Simulation summary

Within LDA, the neutral C interstitial in manganese telluride (space group P63/mmc, no. 194) (32-atom cell) (remark: not the ground state) is found to have a DOS near E_F (about ±0.4 eV) of 0.832 states/eV per atom, a spin polarization near the Fermi level of -28.68 %, a total magnetic moment per cell of 59.31 Bohr magnetons and a largest local spin magnetic moment μ_spin of 4.029 Bohr magnetons. cadmium oxide (space group Fm-3m, no. 225) was studied in WC, where its DOS near E_F (about ±0.4 eV) equals 0.297 states/eV per atom. 1T-PtSe2 (space group P-3m1) (under -2% of biaxial strain in the (0001) plane) was studied in LDA, where its DOS near E_F (about ±0.4 eV) equals 0.265 states/eV per atom. Sn substituting for Sb in Cu2Sb (space group P4/nmm) (25% Sn) was studied in LAK, where its DOS near E_F (about ±0.4 eV) equals 0.290 states/eV per atom. Within r2SCAN, NbCo6Ge6 (space group P6/mmm) is found to have a DOS near E_F (about ±0.4 eV) of 0.589 states/eV per atom. Within LDA, a Cl atom occupying a S lattice site in a sheet of HfSnS2Se2 (25% Cl) is found to have a DOS near E_F (about ±0.4 eV) of 0.185 states/eV per atom. Within r2SCAN, As substituting for Si (site 1 of 3) in Ni4GeSi3 (space group Pm) (1 in 12) is found to have a DOS near E_F (about ±0.4 eV) of 0.306 states/eV per atom. Within PBE, perovskite potassium bismuthate (remark: doubtful) is found to have a DOS near E_F (about ±0.4 eV) of 0.336 states/eV per atom. phosphorus (space group Cmce, no. 64) was studied in LDA, where its DOS near E_F (about ±0.4 eV) equals 0.090 states/eV per atom. Within GFN1-xTB (tight binding), a Ga atom occupying a Si lattice site (site 2 of 6) in Si6C5Ge (space group Cm, no. 8) (5.56% Ga) is found to have a DOS near E_F (about ±0.4 eV) of 0.108 states/eV per atom. Ca substituting for Y in tetragonal YC2 (space group I4/mmm) (1 in 8) was studied in LDA, where its DOS near E_F (about ±0.4 eV) equals 0.245 states/eV per atom. AuAlGa (space group F-43m, no. 216) was studied in revPBE, where its DOS near E_F (about ±0.4 eV) equals 0.292 states/eV per atom. Within PBE, a neutral Co-on-vanadium antisite in VFeCoSi (space group F-43m, no. 216) (32-atom cell) is found to have a DOS near E_F (about ±0.4 eV) of 0.739 states/eV per atom, a spin polarization near the Fermi level of 38.80 %, a total magnetic moment per cell of 15.82 Bohr magnetons and a largest local spin magnetic moment μ_spin of 1.342 Bohr magnetons. Within TPSS, Mo3Fe2CoB3 (space group Amm2) is found to have a DOS near E_F (about ±0.4 eV) of 0.604 states/eV per atom, a spin polarization near the Fermi level of 6.26 % and a largest local spin magnetic moment μ_spin of 1.243 Bohr magnetons. A F atom occupying a N lattice site in Ti2NBr (space group P-6m2, no. 187) (under -1% of biaxial strain in the (0001) plane (on the ordered crystal's own axes), 1 in 9) was studied in PBEsol, where its DOS near E_F (about ±0.4 eV) equals 0.613 states/eV per atom. A Ti atom occupying a vanadium lattice site in C40 vanadium disilicide (space group P6422, no. 181) (16.7% Ti) was studied in TPSS, where its DOS near E_F (about ±0.4 eV) equals 0.412 states/eV per atom. Within optB88-vdW, a sheet of TaS2 (remark: doubtful) is found to have a DOS near E_F (about ±0.4 eV) of 0.624 states/eV per atom. A neutral vacant Se site in 1T-titanium diselenide (under -3.6% of biaxial strain in the (0001) plane, 27-atom cell) was studied in PBE+D3(BJ), where its DOS near E_F (about ±0.4 eV) equals 0.440 states/eV per atom. Within RPBE, Fe3Co4Ni5 (space group Pmmm, no. 47) is found to have a DOS near E_F (about ±0.4 eV) of 0.841 states/eV per atom, a spin polarization near the Fermi level of -58.76 % and a largest local spin magnetic moment μ_spin of 2.753 Bohr magnetons. Ga substituting for Sn in Si2GeSn (space group R3m) (1 in 7) was studied in r2SCAN, where its DOS near E_F (about ±0.4 eV) equals 0.109 states/eV per atom. A neutral vacant In site (3-fold site) in In2NAs (space group R3m, no. 160) (52-atom cell) was studied in PBEsol, where its DOS near E_F (about ±0.4 eV) equals 0.192 states/eV per atom. Within PBE, a sheet of HfSn2Te2S3Se is found to have a DOS near E_F (about ±0.4 eV) of 0.223 states/eV per atom and an E_mix (reference: HfSn2S5Se and HfSn2Te5Se sheets of the same type) of 24.32 meV/atom. Within r2SCAN, a neutral Ti-on-Hf antisite in HfZrTiN3 (space group Imm2) (30-atom cell) is found to have a DOS near E_F (about ±0.4 eV) of 0.396 states/eV per atom. NbWSe2Te2 (space group P3m1, no. 156) was studied in optB88-vdW, where its DOS near E_F (about ±0.4 eV) equals 0.458 states/eV per atom. A neutral Sn-on-Au antisite in AuCu3Sn4 (space group C2) (32-atom cell) was studied in LDA, where its DOS near E_F (about ±0.4 eV) equals 0.346 states/eV per atom. Within PBE+D2, an As atom occupying a S lattice site (site 2 of 3) in Zr2S3Se (space group P3m1, no. 156) (1 in 12) (remark: doubtful) is found to have a DOS near E_F (about ±0.4 eV) of 0.331 states/eV per atom. Within PBEsol, half-Heusler NiMnSb is found to have a DOS near E_F (about ±0.4 eV) of 0.304 states/eV per atom, a spin polarization near the Fermi level of 65.78 % and a largest local spin magnetic moment μ_spin of 3.618 Bohr magnetons. Experiment gives it an ordered moment of 3.85 μB (for Mn, XMCD sum rules). An O atom occupying a C lattice site in Ti2CN (space group Pmm2, no. 25) (25% O) was studied in r2SCAN (remark: doubtful), where its DOS near E_F (about ±0.4 eV) equals 0.620 states/eV per atom. Within r2SCAN, a neutral vacant Ti site (site 2 of 2) in Zr3Ti4N7 (space group C2/m, no. 12) (42-atom cell) is found to have a DOS near E_F (about ±0.4 eV) of 0.354 states/eV per atom. Within PBEsol+SOC, Al2In2Sb3N (space group Cmm2, no. 35) is found to have a DOS near E_F (about ±0.4 eV) of 0.331 states/eV per atom. Within PBEsol, a Ga atom occupying a Ge lattice site in WGeSi (space group I4mm, no. 107) (1 in 9) is found to have a DOS near E_F (about ±0.4 eV) of 0.214 states/eV per atom. A Ga atom occupying a Ge lattice site in PtPdGeSi (space group P21/m, no. 11) (1 in 8) was studied in PBEsol, where its DOS near E_F (about ±0.4 eV) equals 0.261 states/eV per atom.